Computed values

orthorhombic NiV (Pmma, orthorhombic) by SevenNet-0 (machine-learned potential) => G$_{VRH}$ 39.11 GPa, Hill Young's modulus E$_H$ 109.0 GPa, total energy with respect to the CsCl structure type -135.3 meV atom⁻¹, polycrystalline Poisson's ratio ν (Hill average) 0.394, longitudinal wave velocity of the polycrystalline aggregate 5.400 km s⁻¹, polycrystalline shear wave velocity 2.257 km s⁻¹
orthorhombic Nb$_3$W$_3$Zr$_2$ (Immm, orthorhombic) by PET-MAD-S 1.6 (machine-learned potential) => bulk elastic modulus 145 GPa
triclinic AlAsO$_4$ (P1, triclinic) by MACE-MPA-0 (machine-learned potential) => mean atomic volume 16.8 A^3/atom; vs lab value: AlAsO4 (P3121): volume 13.66 Å³/atom (diffraction)
Cs2NaVI6 (P-3m1) by WC => net spin moment 0.20 μB per atom